First-principles data

We ran DFT-LDA on LaYSn2 [Amm2] and found that its electronic density of states near the Fermi level (within about 0.2 eV) is 0.659 states/eV per atom and its ⟨vF⟩ is 3.737 10⁵ m/s.
We ran MS2 on TaPd₂ [No. 71] (ε_biax = +1.2% in the (001) plane) (remark: doubtful: the average over energy may be far from the value at the Fermi level itself, and can even change the other way) and found that its electronic density of states near the Fermi level (within about 0.2 eV) is 0.603 states/eV per atom.
We ran mBEEF on YTi₂Mn₃ [No. 123] (remark: doubtful: the cell isn't fully relaxed) and found that its electronic density of states near the Fermi level (within about 0.2 eV) is 1.084 states/eV per atom, its spin polarisation near the Fermi level is -43.18 % and its largest local magnetic moment (spin contribution) is 3.655 μ_B.
When SrMgAg5 [I-4m2] is calculated with HSE06 hybrid DFT, the electronic density of states near the Fermi level (within about 0.2 eV) is 0.362 states/eV per atom, the isotropic shear modulus μ (Hill approximation) is 19.30 GPa, the VRH Young's modulus is 51.97 GPa, the elastic constant C11 is 78.63 GPa, the elastic constant C12 is 57.69 GPa and the elastic constant C13 is 32.94 GPa.
We ran r2SCAN meta-GGA on LaCuGa₂Al [No. 119] (lattice fixed to that of LaAgGa₂Al) and found that its electronic density of states near the Fermi level (within about 0.2 eV) is 0.265 states/eV per atom, its direction-averaged Drude plasma frequency is 4.115 eV, its basal-plane Drude plasma energy ħω_p is 4.446 eV, its intraband plasma energy for polarisation parallel to the c axis is 3.357 eV, its ⟨ρλ⟩ (orientational average) is 20.95 10⁻¹⁶ Ω m² and its ab-plane ρ × λ is 19.24 10⁻¹⁶ Ω m².
When MoGeC₂ [No. 156] is calculated with vdW-DF-C09, the electronic density of states near the Fermi level (within about 0.2 eV) is 0.427 states/eV per atom.
When Ag2CoAl3 [P4/mmm] (on the lattice of Ir2CoAl3) is calculated with DFT-LDA, the electronic density of states near the Fermi level (within about 0.2 eV) is 0.390 states/eV per atom.
We ran r2SCAN+rVV10 on Mo₄ZnGaC₂ [No. 187] and found that its electronic density of states near the Fermi level (within about 0.2 eV) is 0.474 states/eV per atom.
We ran HSE06 hybrid DFT on HfZr₂ [No. 191] (ε_biax = -1% in the (0001) plane) and found that its electronic density of states near the Fermi level (within about 0.2 eV) is 0.516 states/eV per atom, its ⟨vF⟩ is 3.970 10⁵ m/s, its energy difference ΔE with respect to the unstrained lattice is 3.492 meV per atom and its average in-plane stress (tensile positive) is -2.516 GPa.
We ran WC on Rh₃In [No. 221] and found that its electronic density of states near the Fermi level (within about 0.2 eV) is 1.174 states/eV per atom and its ⟨vF⟩ is 2.875 10⁵ m/s.
When Mo₃Al₅ [No. 65] (lattice fixed to that of Ta₃Al₅) is calculated with WC, the electronic density of states near the Fermi level (within about 0.2 eV) is 0.819 states/eV per atom.
We ran LDA (VWN) on Y₃C [No. 167] (lattice fixed to that of Y₃O) and found that its electronic density of states near the Fermi level (within about 0.2 eV) is 1.346 states/eV per atom.
We ran r2SCAN+SOC on Pd2Cd5Cu [Cmmm] and found that its electronic density of states near the Fermi level (within about 0.2 eV) is 0.301 states/eV per atom.
We ran LAK on rock salt scandium monosulphide [No. 225] and found that its electronic density of states near the Fermi level (within about 0.2 eV) is 0.536 states/eV per atom and its ⟨vF⟩ is 7.316 10⁵ m/s.
We ran HSE06 hybrid DFT on Y₂CuAu [No. 225] (lattice fixed to that of Y₂CuGa) and found that its electronic density of states near the Fermi level (within about 0.2 eV) is 0.429 states/eV per atom and its ⟨vF⟩ is 5.608 10⁵ m/s.
We ran GGA-PBEsol on Ta₄Nb₃ [No. 139] and found that its electronic density of states near the Fermi level (within about 0.2 eV) is 1.445 states/eV per atom.
When MgAgCuIn [No. 216] is calculated with OFR2, the electronic density of states near the Fermi level (within about 0.2 eV) is 0.205 states/eV per atom and the ⟨vF⟩ is 13.63 10⁵ m/s.
When Nb₃Mo₂Rh [No. 123] is calculated with GGA-PBEsol, the electronic density of states near the Fermi level (within about 0.2 eV) is 0.689 states/eV per atom, the isotropic shear modulus μ (Hill approximation) is 74.62 GPa, the VRH Young's modulus is 202.3 GPa, the elastic constant C11 is 387.4 GPa, the elastic constant C12 is 173.6 GPa and the elastic constant C13 is 143.3 GPa.
Experiment gives unstrained Ni3Fe (Pm-3m) an ordered moment of 2.97 μB (for Fe, neutron diffraction). We ran PBEsol+SOC on L12 Ni₃Fe (uniaxial ε_[110] = -3%, ε⊥ = 0) and found that its electronic density of states near the Fermi level (within about 0.2 eV) is 0.775 states/eV per atom, its largest local magnetic moment (spin contribution) is 2.819 μ_B and its max. abs. orbital moment on a single atom is 0.054 μ_B.
We ran HSE03 on Au8Al [I4/mmm] (remark: doubtful) and found that its electronic density of states near the Fermi level (within about 0.2 eV) is 0.284 states/eV per atom.
We ran GGA-PBEsol on InBNAs [No. 160] and found that its electronic density of states near the Fermi level (within about 0.2 eV) is 0.043 states/eV per atom, its isotropic shear modulus μ (Hill approximation) is 66.04 GPa, its VRH Young's modulus is 167.6 GPa, its elastic constant C11 is 225.6 GPa, its elastic constant C12 is 65.94 GPa and its elastic constant C13 is 54.24 GPa.
We ran r2SCAN+D3(BJ) on gray antimony (Sb) and found that its electronic density of states near the Fermi level (within about 0.2 eV) is 0.053 states/eV per atom.
When V₄Cr [No. 166] (sheared by +2.25% between the [112̄0] and [0001] axes) is calculated with GGA-PBEsol, the electronic density of states near the Fermi level (within about 0.2 eV) is 1.369 states/eV per atom, the energy difference ΔE with respect to the unstrained lattice is 1.664 meV per atom and the shear stress is 1.747 GPa.
We ran r2SCAN meta-GGA on HfTiCu [No. 107] (+3% [100] uniaxial strain) and found that its electronic density of states near the Fermi level (within about 0.2 eV) is 0.523 states/eV per atom, its ⟨vF⟩ is 3.370 10⁵ m/s, its energy difference ΔE with respect to the unstrained lattice is 6.064 meV per atom and its uniaxial stress σ (positive in tension) is 3.881 GPa.